DFT results

At the GGA-PBEsol level, tetragonal HfTa2O6 [I4/mmm] shows a heat of formation of -2.81 eV/atom. According to LDA, rhombohedral NaLiTa2O6 [R3] has a heat of formation of -2.97 eV/atom. According to LDA, gamma-TiCu (remark: doubtful: it includes the strain energy of another functional's geometry) has a heat of formation of -0.15 eV/atom. When it is measured, the formation enthalpy is -0.0995 eV/atom (powder, high-temperature calorimetry). According to GGA-PBE, trigonal NbSiC2 [P3m1] has a heat of formation of 0.00 eV/atom. At the GGA-PBEsol level, tetragonal SrSnPb2 [P4/mmm] (remark: doubtful: it includes the strain energy of another functional's geometry) shows a heat of formation of -0.40 eV/atom. According to MACE-MPA-0 (machine-learned potential), RhSn [P213] has a heat of formation of -0.48 eV/atom. According to r²SCAN, LaCoNi4 [Cmmm] (remark: doubtful: it includes the strain energy of another functional's geometry) has a heat of formation of -0.18 eV/atom. In the lab, LaCoNi4 (CaCu5 type, P6/mmm) shows a formation enthalpy of -147.3 kJ/mol (298 K). At the r²SCAN+D3(BJ) level, ZrSnS4 [P2/m] shows a heat of formation of -1.17 eV/atom. According to PET-OMAD-S (machine-learned potential), rhombohedral Hf3ZrCN3 [R3m] has a heat of formation of -1.76 eV/atom. At the GGA-PBEsol level, Sc2AlBP4 [Cm] shows a heat of formation of -0.50 eV/atom. According to PBE+D3(BJ), WMo2VS8 [Pmm2] has a heat of formation of -0.99 eV/atom. According to r²SCAN+D4, an ultrathin sheet of hexagonal InS [P63/mmc] (1 monolayer) (remark: doubtful: it includes the strain energy of another functional's geometry) has a heat of formation of -0.70 eV/atom. At the LDA level, YInScAlN4 [Cm] shows a heat of formation of -1.36 eV/atom. At the GGA-PBE level, monoclinic Fe2CoPt2Ni3 [C2/m] shows a heat of formation of -0.12 eV/atom. At the GGA-PBE level, tetragonal Zr2HfGeO8 [I-4] (remark: doubtful: it includes the strain energy of another functional's geometry) shows a heat of formation of -2.98 eV/atom. At the PET-OMAD-S (machine-learned potential) level, NbV2Si6 [C222] shows a heat of formation of -0.59 eV/atom. According to PBE+D3(BJ), rock-salt ZnO [Fm-3m] has a heat of formation of -1.33 eV/atom. Measurements on ZnO (wurtzite, P63mc) find a formation enthalpy of -83.2 kcal/mol. According to GGA-PBEsol, tetragonal Hf2GeSiO8 [I-4] has a heat of formation of -3.00 eV/atom. According to PBE+D3(BJ), MoReS2Se2 [P21/m] has a heat of formation of -0.56 eV/atom. At the PET-OMat-S+D3(BJ) (machine-learned potential) level, rhombohedral BiSbS3 [R3m] shows a heat of formation of -0.40 eV/atom. According to SCAN, cubic Rb2KAsCl6 [Fm-3m] (remark: doubtful: it includes the strain energy of another functional's geometry) has a heat of formation of -1.68 eV/atom. According to PET-OMat-S+D3(BJ) (machine-learned potential), monoclinic PbMg5S2Se4 [Cm] has a heat of formation of -1.13 eV/atom. At the MACE-MPA-0 (machine-learned potential) level, CdI2-type HfSe2 (remark: doubtful: it includes the strain energy of another functional's geometry) shows a heat of formation of -1.34 eV/atom. According to r²SCAN, tetragonal SnPb2GeSe4 [P4/mmm] has a heat of formation of -0.43 eV/atom.